DFT results

Q: What does HISS+SOC give for Cu3Au-type TiPt3 (P = 12 GPa)?
A: The volume is 14.2 Å³ per atom.
Measurements on TiPt3 (Pm-3m) at ambient pressure find a volume of 14.80 Å³/atom (diffraction).

Task: estimate the DFT (PBEsol) result for wurtzite beryllium sulphide.
Answer: lowest optical phonon at the zone centre (negative if imaginary) 156.8 cm⁻¹

Task: estimate the HSE06 hybrid DFT result for monoclinic Ta2VGeSi5 [C2] (remark: doubtful: it includes the strain energy of another functional's geometry).
Answer: energy of formation -0.46 eV per atom

Task: estimate the PET-OMAD-S (machine-learned potential) result for trigonal LaInGe [P3m1].
Answer: volume 26.5 Å³ per atom